First-principles data

crystal, symmetry, case, method, remark, result, measured
FeB-type titanium monoboride, -, -, LDA, -, a 6.010 Å; unit-cell parameter b 3.009 Å; lattice parameter c 4.492 Å; volumetric mass density 4.798 g/cm³; average nearest-neighbor distance 2.052 Å; min. internuclear distance 1.787 Å, "a = 6.14, b = 3.06, c = 4.57 Å (polycrystal, Debye-Scherrer X-ray powder diffraction, on the paper's own axes), density = 4.565 g/cm³ (X-ray density)"
1T-hafnium(IV) sulfide, -, -, HSE06@PBE, -, theoretical minimum direct band gap 2.901 eV, -
RbNa3H4, Pm-3m, -, PET-MAD-S 1.6+D3(BJ) (machine-learned potential), -, V/N 18 Å³/atom, -
As3Ga2In4P3, P1, "neutral As-on-Ga antisite defect (As_Ga) (next to 1 As and 3 P), 24 atoms/cell", LDA, -, theoretical HOMO-LUMO energy gap ΔEHL 0.000 eV, -
β-carborundum (1 1 0), -, 9.3-Å-thick slab passivated with hydrogen, PBE0@PBE, -, theoretical E_gap 3.6 eV, "bulk SiC (cubic, F-43m): band gap = 2.39 eV (300 K)"
lautite (AsCuS), -, "Co substitutional on Cu (Co_Cu), 1/8 substitution", PBE, -, a 11.44 Å; unit-cell parameter b 3.808 Å; lattice parameter c 5.449 Å; mean distance between the dopant and its 4 nearest neighbours 2.249 Å; volumetric strain based on volume per atom -0.984 %, -
GaInN2 (11-20), P3m1, slab thickness = 6.7 Å, r2SCAN+D4, doubtful: it includes the strain energy of another functional's geometry, surface formation energy 1.6 J m-2, -
BaSnF4, P4/nmm, "sheet, 2 layers", PBE+D3, -, ionisation energy 5.6 eV, -
ZrCuSiAs, P4/nmm, -, PBE, -, average DOS within approximately ±0.2 eV of the Fermi level 0.183 states/eV per atom, -
As3GaIn2 (1 0 0), I-4m2, slab thickness = 8.4 Å, PBE, -, electron affinity χ 4.0 eV, -
monoclinic zinc tungsten oxide (0 0 1), -, slab thickness = 7.5 Å, PBEsol, doubtful: it includes the strain energy of another functional's geometry, surface formation energy 1.3 J m-2, -
N8Si5Sn, Pm, -, r2SCAN, -, volumetric mass density 3.897 g/cm³; average nearest-neighbor distance 1.748 Å; a 7.715 Å; unit-cell parameter b 2.985 Å; lattice parameter c 7.855 Å; conventional-cell β 119.0 deg, -
scandium(III) oxide (Sc2O3), R-3c, "(0001) face, slab thickness = 4.7 Å", revPBE, -, theoretical E_gap 2.7 eV, bulk Sc2O3 (Ia-3): band gap = 6.0 eV (approximate)
lithium orthogermanate (Li4GeO4), Cmcm, -, PBEsol, -, ΔHf -2.1 eV/atom, -
AlInN3Sc, P3m1, "neutral In-on-Al antisite defect (In_Al), 24 atoms/cell", HSE06, -, theoretical widest gap in the density of states around EF 2.929 eV; theoretical HOMO-LUMO energy gap ΔEHL 2.929 eV, -
Bi3K2Pb, R-3m, -, vdW-DF-cx, doubtful: the cell and its end members may not have kept one structure, energy relative to the composition-weighted average of KBi2 and KPb2 in their Fd-3m forms -3.558 meV atom⁻¹, -
AlGaN3Sc (0 1 0), Imm2, slab thickness = 6.5 Å, PBEsol, -, theoretical minimum direct band gap 1.881 eV, -
rosiaite-type lead metaantimonate, -, -, PBEsol, -, ΔHf -1.5 eV/atom, -
LaOS (1 1 0), Cmce, slab thickness = 8.0 Å, PBEsol, -, ionisation energy 3.6 eV, -
HfSi8Ti3, Amm2, "In substitutional on Si (In_Si) (next to 2 Hf, 6 Si and 4 Ti), 4.17% In-doped", PBE, -, a 7.257 Å; unit-cell parameter b 3.605 Å; lattice parameter c 13.89 Å; mean distance between the dopant and its 12 nearest neighbours 2.867 Å; volumetric strain based on volume per atom 1.793 %, -
Tl6SiGeF14, Cmmm, -, PET-MAD-S 1.6 (machine-learned potential), doubtful: the cell and its end members may not have kept one structure, energy relative to the composition-weighted average of Tl3GeF7 and Tl3SiF7 in their P4/mbm forms 0.194 meV atom⁻¹, -
Cl2KTl (10-10), P-3m1, slab thickness = 7.5 Å, PBE+D4, -, ionisation energy 6.1 eV, -
SSeW, -, "Bi substitutional on S (Bi_S) in a sheet, 1/12 substitution", PBE, doubtful, total magnetic moment per cell 1 Bohr magnetons, -
CdHfCl6, R-3m, -, rev-vdW-DF2, -, a 12.11 Å; lattice parameter c 6.554 Å; volumetric mass density 3.014 g/cm³; average nearest-neighbor distance 2.487 Å; Cd–neighbour distance averaged over the 6 closest atoms 2.669 Å, -